Within PBE, LuCoGa5 (P4/mmm) is found to have a calculated Eg of 0.00 eV. Measurements on it find a band gap of 0 eV (a metal, no gap).
Within HSE06, a 2D sheet of HgGeTe2 (+1.2% biaxial strain in its plane) is found to have a calculated Eg of 0.39 eV.